Computed values

Sc3AlN4 in C2/m, neutral Al-on-Sc antisite (site 2 of 2), 32-atom cell by PBE0 → calculated widest DOS gap near the Fermi level EF 2.260 eV, calculated energy of the lowest unoccupied state relative to the highest occupied state 2.260 eV
ordered MoS₁.₅Se₀.₅ in P3m1 by rVV10 → calculated widest DOS gap near the Fermi level EF 0.650 eV, calculated energy of the lowest unoccupied state relative to the highest occupied state 0.650 eV [experimental value: MoS1.5Se0.5 (alloy, P63/mmc): optical gap 1.79 eV (1 layer, photoluminescence)]
alpha-LiBO₂, V_O (q = 0) (4-fold site), 32-atom host supercell by r²SCAN → calculated widest DOS gap near the Fermi level EF 3.472 eV, calculated energy of the lowest unoccupied state relative to the highest occupied state 3.472 eV [experimental value: undoped LiBO2 (P21/c): optical gap 7.56 eV (vacuum-UV transmission cutoff)]
ordered Ge₀.₂Si₀.₈ in C2 by r²SCAN → calculated widest DOS gap near the Fermi level EF 0.764 eV, calculated energy of the lowest unoccupied state relative to the highest occupied state 0.764 eV [experimental value: Ge0.2Si0.8 (alloy, amorphous): optical gap 1.62 eV (film, hydrogenated (a-Si1-xGex:H), glow discharge)]